Simulation summary

- RbLi2I2Br (#62): r²SCAN+rVV10 total magnetic moment per atom 0.00 μ_B/atom
- Ag2CdGeTe4 (#121): r2SCAN total magnetic moment per atom 0.00 μ_B/atom
- Ga2Al3B3O12 (#14): r2SCAN total magnetic moment per atom 0.00 μ_B/atom
- intermetallic La2Cu3Ga5 (#99): r2SCAN total magnetic moment per atom 0.00 μ_B/atom
- strontium gold telluride Sr2AuTe (#63): r²SCAN+rVV10 total magnetic moment per atom 0.00 μ_B/atom
- W4Mo3Te6S8 (#174): r²SCAN+rVV10 total magnetic moment per atom 0.00 μ_B/atom
- yttrium indium oxide Y4In2O9 (#36): HSE06 total magnetic moment per atom 0.00 μ_B/atom
- platinum boride Pt2B (#194): r2SCAN total magnetic moment per atom 0.00 μ_B/atom
- cobalt titanium niobium oxide CoTiNb2O8 (#5): r²SCAN+U total magnetic moment per atom 0.00 μ_B/atom
- ThMo6Te6Se2 (#148): r²SCAN+rVV10 total magnetic moment per atom 0.00 μ_B/atom
- Cs8Rb9O4 (P-3): r²SCAN+rVV10 total magnetic moment per atom 0.00 μ_B/atom
- lithium iron titanium oxide LiFeTi2O6 (#146): r²SCAN+U total magnetic moment per atom 0.00 μ_B/atom
- GaBF4 (#121): r2SCAN total magnetic moment per atom 0.00 μ_B/atom
- iron palladium (FePd) (#129): r2SCAN total magnetic moment per atom 1.70 μ_B/atom; vs lab value: Fe0.5Pd0.5 (alloy, Fm-3m): saturation moment per atom 1.604 μB
- intermetallic CoCu2Al7 (#139): r2SCAN total magnetic moment per atom 0.00 μ_B/atom
- molybdenum trioxide (MoO3) (#189): r²SCAN+rVV10 total magnetic moment per atom 0.00 μ_B/atom
- BaSbAs (#6): r²SCAN+rVV10 total magnetic moment per atom 0.00 μ_B/atom
- Ca3MgS4 (P4/mmm): r²SCANh total magnetic moment per atom 0.00 μ_B/atom
- InGaSeS2 (#36): r²SCAN+rVV10 total magnetic moment per atom 0.00 μ_B/atom
- V4C7S8 (P-3): r2SCAN (remark: the magnetic order is undecided) total magnetic moment per atom 0.22 μ_B/atom
- ScTi(BO3)2 (#13): HSE06 (remark: the magnetic order is undecided) total magnetic moment per atom 0.10 μ_B/atom
- Ga3AlN4 (Pm): HSE06 total magnetic moment per atom 0.00 μ_B/atom
- Mg11HgAs8 (I41): r²SCAN+rVV10 total magnetic moment per atom 0.00 μ_B/atom
- YWN3 (Pnma): r2SCAN total magnetic moment per atom 0.00 μ_B/atom